r²SCAN gives ScBa2BiO6 in P4/mmm (P4/mmm order with 67% unlike pairs) a volume of 14.9 Å³/atom.

GGA-PBEsol gives NaCl-type ScSb a volume of 24.5 Å³/atom. In experiments on it, the volume is 25.05 Å³/atom (diffraction).

MACE-MPA-0 (machine-learned potential) gives HfNbO4 in P-4m2, tetragonal a volume of 11.1 Å³/atom.

r²SCAN+rVV10 predicts that PbSnO2 in P4mm has a volume of 18.3 Å³/atom.

GGA-PBEsol predicts that Sr2SnNbO6 in P4/mmm has a volume of 13.4 Å³/atom.

SevenNet-0 (machine-learned potential) gives Ba<sub>2</sub>TiRuO<sub>6</sub> in Fm-3m, No. 225 a volume of 13.2 Å³/atom.

PET-OMat-S (machine-learned potential) gives AgCuNiIn in F-43m, No. 216 a volume of 15.4 Å³/atom.

PET-OMat-S (machine-learned potential) predicts that B2 ZrZn has a volume of 18.6 Å³/atom. When it is measured, the volume is 18.56 Å³/atom (diffraction).

MACE-MPA-0 (machine-learned potential) predicts that CdSiNSb in P3m1, No. 156 ([1-100] axis strained uniaxially by +0.75%) has a volume of 21.7 Å³/atom.

GGA-PBE gives HfZrCN in Pmn21 a volume of 12.4 Å³/atom.

GGA-PBE gives cubic perovskite SnTiO<sub>3</sub> a volume of 12.3 Å³/atom.

GFN1-xTB (tight binding) gives ordered Zr<sub>0.25</sub>Ti<sub>0.75</sub>O<sub>2</sub> in C222, No. 21 ([001] axis strained uniaxially by -2.4%) a volume of 10.8 Å³/atom.

GGA-PBEsol gives ZnO (ε<sub>biax</sub> = +0.75% in the (0001) plane) a volume of 11.9 Å³/atom. In experiments on unstrained ZnO (P63mc), the volume is 11.90 Å³/atom (293 K, diffraction).

PBE+D3(BJ)+SOC gives ordered Cd<sub>0.5</sub>Zn<sub>0.5</sub>BrI in Pmm2, No. 25 a volume of 33.9 Å³/atom.

PET-MAD-S 1.6 (machine-learned potential) gives ordered Sn<sub>0.5</sub>Ge<sub>0.5</sub>Se<sub>0.125</sub>Te<sub>0.875</sub> in Cm, No. 8 a volume of 30.4 Å³/atom.

GGA-PBE gives TaN in P6<sub>3</sub>mc, No. 186 a volume of 13.0 Å³/atom. Experiment gives TaN (P6/mmm) a volume of 11.28 Å³/atom (diffraction).